Experiment gives SnCo2Ti (Fm-3m) a volume of 13.91 Å³/atom (diffraction). When Heusler SnCo2Ti (Fm-3m) is calculated with CHGNet 0.3.0 (machine-learned potential), the atomic volume is 14.1 Å³ per atom.

We ran DFT (PBEsol) on rhombohedral SnGeSTe (R3m) and found that its calculated largest Eg near the Fermi energy is 0.417 eV and its calculated HOMO-LUMO gap is 0.417 eV.